| crystal | symmetry | case | method | remark | result | measured |
|---|---|---|---|---|---|---|
| perovskite-type LaRh$_{3}$B | - | - | CHGNet 0.3.0 (machine-learned potential) | - | volume 15.8 Å³ per atom | volume = 15.42 Å³/atom (diffraction) |
| PdSe | Fm$\bar{3}$m | - | rVV10 | - | heat of formation -0.19 eV per atom | - |
| FeAl | Pm$\bar{3}$m | - | MS0 | doubtful: the cells may be in different spin or electronic states, so their differences needn't come from the stated change | density of states within about 0.2 eV of the Fermi energy 1.060 states/eV per atom; average Fermi velocity 3.202 10⁵ m/s; near-E$_{F}$ spin polarization -72.20 %; max. atomic spin moment m$_{s}$ 0.606 μ_B | ordered moment = 0 μB (for Fe) |
| Ta$_{5}$W$_{3}$ | R32 | +2% strain applied along the [0001] axis | r²SCAN | - | unit-cell parameter a 7.314 Å; unit-cell parameter c 9.145 Å; ρ 17.12 g cm⁻³; mean distance to the closest neighbouring atom 2.675 Å; minimum distance from W to its nearest neighbors 2.604 Å; distance from tungsten to the furthest atom in its first coordination sphere 3.228 Å | - |